Simulation summary

When Sr2CuRhO6 (space group No. 87) is calculated with HSE06 hybrid DFT, the calculated band gap is 0.00 eV.
When A15 Ta3Sb is calculated with r2SCAN meta-GGA, the calculated band gap is 0.00 eV. In the lab, Ta3Sb (Pm-3n) shows a band gap of 0 eV (a metal, no gap).